DFT results

Na2TiO3 in C2/m | r2SCAN | clamped-ion dielectric permittivity ε(∞) 3.64 | lowest optical phonon frequency ω_opt(Γ) 100 cm^-1 | highest zone-centre phonon wavenumber with the longitudinal-optical (LO) correction 831 cm^-1 | frequency of the softest polar mode 114 cm^-1 | birefringence in the static limit 7.08
Li3Ni5FeO9 in No. 12 | r2SCAN+U | mass density 5.42 g/cm^3 | formation energy with respect to competing phases 20 meV/atom | electronic DOS g(EF) 0.07 per eV per atom
CaMgBr4 in No. 10 | r2SCAN+rVV10 | mass density 3.63 g/cm^3 | formation energy with respect to competing phases 19 meV/atom | E_coh 3.65 eV atom⁻¹
CaTi2O4 in No. 12 | r2SCAN+rVV10 | largest atomic magnetic moment 0.56 Bohr magnetons | spontaneous magnetization 0.00 T | magnitude of the spin polarization at the Fermi level 0.0 % | E(lowest non-FM order) − E(FM) -9 meV per magnetic atom
Bi2O2(C4O4) in No. 12 | r2SCAN+rVV10 | atomic volume 12.7 Å3/atom
Cu3SbS4 in No. 215 | HSE06 | formation energy per atom -0.10 eV atom⁻¹ [lab value: Cu3SbS4 (I-42m): formation enthalpy = -248 kJ/mol (powder, 298 K, EMF)]
Cs2LiNbS4 in No. 2 | r2SCAN+rVV10 | formation energy per atom -1.48 eV atom⁻¹
strontium peroxide in No. 62 | r2SCAN+rVV10 | net spin moment 0.00 μ_B/atom
AgSb2Se3I in No. 11 | r2SCAN | formation energy per atom -0.27 eV atom⁻¹
ZrSnF6 in No. 13 | r2SCAN+rVV10 | wavenumber of the softest optical phonon 47 cm^-1 | highest zone-centre phonon wavenumber with the longitudinal-optical (LO) correction 590 cm^-1
magnesium indium selenide in No. 166 | HSE06+D3 | calculated E_gap 1.39 eV
yttrium metaborate in No. 60 | r2SCAN | clamped-ion dielectric permittivity ε(∞) 3.09
Li2Hg2GeTe5 in No. 5 | r2SCAN with spin-orbit coupling | ΔSO (r2SCAN+SOC) 0.768 eV | VB-edge spin splitting Δv from r2SCAN 25 meV | Rashba parameter at the VBM (r2SCAN) 0.73 eV Å | r²SCAN VB-edge uniaxial spin fraction 95 % | overall single-axis fraction of the VBM spin texture (r2SCAN) 85 %
BePH in No. 129 | r2SCAN | atomic volume 13.4 Å3/atom
CdSn5P4 in I4/m | PBEsol | calculated E_gap 0.00 eV
CrTh2N3 in No. 71 | r2SCAN+rVV10 | atomic volume 14.5 Å3/atom
CaAlSi in No. 109 | r2SCAN+rVV10 | mass density 2.41 g/cm^3 | formation energy with respect to competing phases 11 meV/atom | E_coh 4.03 eV atom⁻¹ | electronic DOS g(EF) 0.34 per eV per atom
TlBi3O4Cl2 in Amm2 | r2SCAN | formation energy per atom -1.32 eV atom⁻¹
Ti(SeO3)2 in No. 14 | r2SCAN | mass density 3.94 g/cm^3 | formation energy with respect to competing phases -55 meV/atom | E_coh 4.61 eV atom⁻¹
indium oxybromide in No. 59 | an independent-particle absorption spectrum (r2SCAN+rVV10, shifted to HSE06's gap) | Δn at 589 nm 0.192 | RI at 589 nm 2.02 | calculated blueshift of the optical absorption onset from the electronic band gap 0.25 eV
Y2Al2O5Cl2 in No. 139 | r2SCAN+D4 | net spin moment 0.00 μ_B/atom
cesium tellurate in No. 91, temperature: 300 | Boltzmann equation in PET-MAD, on a structure that the potential relaxed and DFT didn't | average κL at room temperature (MLIP, BTE) 0.70 W/mK | highest principal lattice thermal conductivity at room temperature from the Peierls–Boltzmann equation with a machine-learned force field 1.24 W/mK | smallest eigenvalue of κ_lat (ML potential, phonon BTE, T = 300 K) 0.43 W/mK | ratio of maximum to minimum directional lattice thermal conductivity at room temperature from the Boltzmann transport equation with a machine learning interatomic potential 2.89 | isotopically pure mean κL at room temperature (MLIP, BTE) 0.70 W/mK | average fractional linewidth Γ/ω at room temperature from the phonon BTE with an ML potential 3.0 %
ScIr2Zn in No. 225 | PBEsol with the coupling to phonons | electronic heat capacity coefficient γel 6.37 mJ/(mol K²)
ordered Sr0.5Ca0.5Tl7 in No. 123 | PBEsol, at 300 K with vibrations | vibrationally corrected PBEsol equilibrium volume at room temperature 29.16 Å3/atom
anti-CdCl2-type diyttrium carbide | r2SCAN | net spin moment 0.10 μ_B/atom
ScBeC in No. 194 | phonons alone in PBEsol, at 300 K | electron mean free path λ (300 K) 8.9 nm
LiMg2In2 in No. 139 | r2SCAN | width of the energy window where the principal components of Re ε differ in sign 0.00 eV | chroma 3 | L* 92 | colour coordinate a* 0.00 | CIE 1976 colour parameter b* -3 | minimum plasma energy over polarizations 6.64 eV
Ba2Mg3MnSb4 in No. 156 | r2SCAN+rVV10 | formation energy per atom -0.88 eV atom⁻¹
AgCu2Se2 in No. 113 | r2SCAN | width of the energy window where the principal components of Re ε differ in sign 0.00 eV | chroma 13 | L* 49 | colour coordinate a* -3 | CIE 1976 colour parameter b* -13 | minimum plasma energy over polarizations 2.23 eV
KMo3Se3 in P63/m, wavelength: 633, thickness: 10 | r2SCAN+rVV10, for the best-conducting or the mean polarisation | energy ħω_pl of the lowest plasma resonance (highest-conductivity or mean polarisation) 0.79 eV | photon energy at which the interband ε2 reaches 1 for the best-conducting or the mean polarization 1.89 eV
PbHg2F6 in No. 164 | r2SCAN | wavenumber of the softest optical phonon 47 cm^-1 | negative-permittivity bandwidth in the 30–330 cm⁻¹ range 133 cm^-1
Cu4Zn3Ga in Im-3m, compare: elements | PBEsol | PBEsol band gap 0.00 eV